{"formula": "WS2", "case": "two-dimensional structure", "xc": "DFT (LDA)", "electron affinity [eV]": 4.1}
{"formula": "Nb", "sg": "Im-3m", "case": "neutral Nb vacancy, 32-atom cell, from the pure elements", "measured": "Nb (bcc, Im-3m): vacancy formation energy 2.65 eV", "xc": "DFT-PBEsol", "formation energy E_f [eV]": 2.7}
{"formula": "BN", "sg": "P-6m2", "case": "two-dimensional structure, layer count 1", "measured": "BN (cubic, F-43m): electron affinity -0.3 eV", "xc": "HSE06@PBE", "electron affinity [eV]": 1.0}
{"formula": "2H-WSSe", "sg": "P63mc", "measured": "WSSe (P3m1): optical gap 1.84 eV (film, 1 layer, photoluminescence band centre)", "xc": "HSE06@PBE", "theoretical electronic band gap [eV]": 1.2}
{"formula": "BeTe", "sg": "F-43m", "case": "(110) surface, 13.9 Å film", "xc": "HSE06@PBE", "ionization potential [eV]": 5.6}
{"formula": "Ta2NbSi6", "sg": "C222", "case": "neutral Nb vacancy (V_Nb), vs. pure elements, 36 atoms/cell", "xc": "PET-OMat-S (machine-learned potential)", "formation energy E_f [eV]": 4.0}
{"formula": "LiC", "sg": "Immm", "case": "Mg on the Li site (Mg_Li), 1 of 16 replaced", "xc": "DFT-PBE", "remark": "doubtful: it includes the strain energy of another functional's geometry", "energy of substitution [eV]": 1.4}
{"formula": "Pb3ZrTi2O9", "sg": "Cm", "case": "Cl on the O site (Cl_O) (site 3 of 6), 1 of 18 replaced", "xc": "RPBE", "remark": "doubtful: it includes the strain energy of another functional's geometry", "energy of substitution [eV]": 2.8}